Crystal  Space group  System  Theory  Remark  Result  observed
Cs2IrOCl5  Cmcm  -  r2SCAN+rVV10  -  highest spin moment of any atom 0.840 μB  -
CsVSSe2  P-1, triclinic  -  r²SCAN  -  highest spin moment of any atom 1.030 μB  -
trirutile WV2O6  -  -  HISS  -  highest spin moment of any atom 1.651 μB  ordered moment 0.9 μB (for V, neutron powder diffraction)
Sr2CoNbO6  Fm-3m  La substituting for Sr, 1 in 8  WC  -  highest spin moment of any atom 2.545 μB  -
nickel tungsten oxide(001) surface  P2_1/c, monoclinic  d_slab = 7.5 Å  r²SCAN  -  highest spin moment of any atom 1.662 μB  -
rubidium copper trichloride  I4/mmm, tetragonal  neutral v_Rb center, supercell size: 40 atoms  MS-PBEl  doubtful  highest spin moment of any atom 0.317 μB  -
FeIn2S4  I-42m  (101) surface, 14.8 Å film  HSE06  -  highest spin moment of any atom 3.425 μB  -
MgCd2ZnSe4  P-42m  neutral Zn vacancy, 32-atom cell  LDA  -  highest spin moment of any atom 0.000 μB  -
K2OsBr6  C2/m  -  PBEsol+SOC  -  highest spin moment of any atom 1.001 μB; maximum absolute m_orb over all atomic sites 0.357 μB  -
GdDyV2O8  I-4m2  -  GGA-PBEsol  -  highest spin moment of any atom 6.803 μB  -
CaCuPtO4  Imma, orthorhombic  -  r²SCAN  -  highest spin moment of any atom 0.615 μB; median of the energy distribution of optical transitions 5.878 eV  -
pyrochlore Nd2Pt2O7  -  -  GGA-PBEsol  -  highest spin moment of any atom 2.831 μB  -
SrAgCrSe3  P2_1/m, monoclinic  -  AM05+U  -  highest spin moment of any atom 3.524 μB  -
CuSiO3  Pmma  -  GAM  not the ground state  highest spin moment of any atom 0.605 μB  -
zinc orthosilicate-I  -  Sb_Zn center (site 2 of 2), 1 in every 12 substituted  r2SCAN+rVV10  doubtful: differences from other cells or methods may come from unequal k-meshes, smearings or other settings  highest spin moment of any atom 0.154 μB  -
Pt6Pd6S23Cl  Cm, monoclinic  -  r²SCAN  -  highest spin moment of any atom 0.188 μB  -